Computed values

* Ga$_4$N$_3$P in No. 215: r2SCAN+D3(BJ)-ATM ΔE$_f$ -0.42 eV atom⁻¹
* Mg2NbAu3 in P4/mmm: hybrid DFT (HSE06) calculated band gap E$_g$ 0.00 eV
* 4H-SiC in No. 186, +1.6% uniaxial strain along [11-20]: hybrid DFT (HSE06) calculated minimum direct band gap 4.404 eV [lab value: unstrained SiC (cubic, F-43m): smallest direct gap = 6.0 eV (300 K)]
* L11 PtCu in No. 166, at 6 GPa: LDA (VWN) calculated band gap E$_g$ 0.00 eV
* K$_2$Li$_2$ThO$_4$ in No. 12: hybrid DFT (HSE06) mean atomic volume 16.1 Å^3/atom
* ZrTi$_3$N$_2$ in No. 74: MACE-MPA-0 (machine-learned potential) lowest Γ-point phonon frequency excluding acoustic modes (imaginary reported as negative) 66.16 cm⁻¹
* Sc$_3$AuGa$_2$AlGe$_2$ in No. 38: DFT (r2SCAN) total EPC strength λ 0.689, electronic MFP λ$_e$ (T = 300 K) 2.918 nm
* Ca$_2$CuO$_3$ in No. 71, -1% biaxial strain in the (100) plane: hybrid DFT (HSE06) calculated band gap E$_g$ 0.00 eV [lab value: unstrained Ca2CuO3 (Immm): band gap = 1.7 eV (electron spectroscopy)]
* ZnLa$_2$VO$_6$ in No. 148: DFT (r2SCAN) ΔE$_f$ -3.05 eV atom⁻¹
* LaGaSeS in No. 6: hybrid DFT (HSE06) lowest Γ-point phonon frequency excluding acoustic modes (imaginary reported as negative) 87.80 cm⁻¹
* RbMg$_4$Sb$_3$ in No. 123: DFT (r2SCAN) ΔE$_f$ -0.62 eV atom⁻¹
* VNi in No. 221: DFT (PBEsol) D(E) averaged from about 0.2 eV below to about 0.2 eV above E$_F$ 1.703 states/eV per atom, average electron speed at the Fermi level 2.643 10⁵ m/s, spin polarisation of the electronic states near the Fermi level 6.70 %, largest atomic spin magnetic moment 0.749 μ_B
* Mg$_6$LaHf in No. 123: PET-OMat-S (machine-learned potential) ΔE$_f$ 0.05 eV atom⁻¹
* GaAl$_2$N$_3$ in No. 71, -2.4% uniaxial strain along [010]: DFT (r2SCAN) (remark: without LO-TO splitting) highest optical phonon frequency at Γ 718 cm⁻¹
* Sr$_8$PtAu in No. 12: r2SCAN+SOC D(E) averaged from about 0.4 eV below to about 0.4 eV above E$_F$ 0.872 states/eV per atom
* Sr2MnTeO6 in Fm-3m: MACE-MPA-0 (machine-learned potential) (remark: not the ground state) bulk modulus B$_0$ 118 GPa
* Ta2Zr2GeSi in P4mm: PET-OMat-S (machine-learned potential) ΔE$_f$ -0.29 eV atom⁻¹
* Zn2SnGeN4 in Pc: PET-MAD-S 1.6 (machine-learned potential) transverse elastic wave velocity in the polycrystal 3.636 km s⁻¹, Debye temperature from elastic constants 521.3 K
* Ag$_2$AlGaSSe$_3$ in No. 1: DFT-LDA electron band mass 0.11 m_0
* Pd$_8$Ag in No. 139: hybrid DFT (HSE06) ΔE$_f$ -0.03 eV atom⁻¹
* beta-MoB, +1.2% biaxial strain in the (100) plane: DFT (r2SCAN) calculated band gap E$_g$ 0.00 eV [lab value: unstrained MoB (β, Cmcm): band gap = 0 eV (metallic, no gap)]
* Ti$_4$AsN$_2$S in No. 187: DFT-LDA ΔE$_f$ -1.84 eV atom⁻¹
* Co$_4$AlIn$_2$Ge in No. 47: DFT (r2SCAN) length of lattice vector a 3.003 Å, b lattice parameter 4.223 Å, unit-cell edge length c 8.464 Å, theoretical density 8.741 g/cm³, mean nearest-neighbour (NN) spacing 2.538 Å, mean separation ⟨d⟩ between indium and its 14 closest neighbors 2.766 Å
* Y$_2$BiSbSe$_6$ in No. 6: WC direction-averaged hole mass m$_h$ (harmonic mean) 0.821 m_0